Calculated properties

| Formula | Space group | System | Theory | Remark | Result | measured |
|---|---|---|---|---|---|---|
| trigonal Tl₂ZrF₆ | #164 | (101̄0)-oriented surface, slab thickness = 21.0 Å | AM05 | - | conduction band minimum below the vacuum level 2.0 eV | - |
| trigonal Y₃Pd₂Sn₃ | #157 | Co_Pd defect, sublattice concentration 1/6 | PBEsol | - | density of states within about 0.4 eV of the Fermi energy 0.485 states/eV per atom | - |
| TaRhSi | Pnma | - | r²SCAN+D3(BJ) | - | volume per atom 14 Å³/atom | volume = 14.51 Å³/atom (diffraction) |
| Zn3SSeTe | Pm | As substituting for Te (site 1 of 2), 1 in 4 | r²SCAN+D3(BJ) | doubtful | substitution energy E_sub 1.1 eV | - |
| InSbS4 | P2/m | sheet, 3 layers | HSE06 | - | conduction band minimum below the vacuum level 5.8 eV | - |
| monoclinic Ge₄Si | #12 | - | HSE06@PBE | - | theoretical lowest direct bandgap 1.307 eV | Si0.2Ge0.8 (hexagonal (lonsdaleite, 2H) random alloy, P63/mmc): band gap = 0.57 eV (nanostructure, 4 K, photoluminescence) |
| tetragonal Sc₃Co₂Zn | #123 | (101)-oriented surface, slab thickness = 11.8 Å | vdW-DF | - | workfunction 2.9 eV | - |
| monoclinic Zr₁₀IrSb₅ | #5 | Sc_Zr defect (site 4 of 6), sublattice concentration 1/20 | r²SCAN+SOC | - | density of states within about 0.4 eV of the Fermi energy 0.744 states/eV per atom | - |
| tetragonal V₃Mn₂Co | #123 | (110)-oriented surface, slab thickness = 8.1 Å | PBEsol | - | magnetization M 0.0 μB/atom | - |
| monoclinic TaSn₃Te₄S₂Se₂ | #6 | - | r²SCAN+rVV10 | - | mass density 6.148 g/cm3; mean distance to the closest neighbouring atom 2.690 Å; unit-cell edge length a 6.944 Å; b-axis length 3.787 Å; lattice constant c 13.04 Å; angle β between the conventional lattice vectors a and c 90.25 degrees | - |
| monoclinic strontium orthovanadate | #5 | (100)-oriented surface, slab thickness = 4.4 Å | r²SCAN | doubtful: it includes the strain energy of another functional's geometry | surface energy γ 0.9 J/m2 | - |
| LaNiSi₂ | - | (112̄0) surface slab, roughly 8 angstroms thick, using the ordered phase's crystallographic axes, outermost lanthanum atoms replaced by neodymium | PBEsol | - | density of states within about 0.2 eV of the Fermi energy 1.136 states/eV per atom; spin polarization near E_F 57.54 %; maximum local spin moment 3.314 μB | - |
| monoclinic V₃Co₇ | #12 | (100)-oriented surface, slab thickness = 6.2 Å | r²SCAN | doubtful | workfunction 4.1 eV | - |
| tetragonal Sr₈AsP₅ | #82 | - | r²SCAN | - | unit-cell edge length a 9.304 Å; lattice constant c 9.278 Å | - |
| PdAl | - | (110) film, about 10 Å thick, with In for the outermost Al | r²SCAN | doubtful | density of states within about 0.2 eV of the Fermi energy 0.403 states/eV per atom | - |
| rhombohedral potassium sulfhydrate | #160 | (112̄0)-oriented surface, slab thickness = 9.8 Å | mBEEF | - | theoretical energy gap 3.7 eV | - |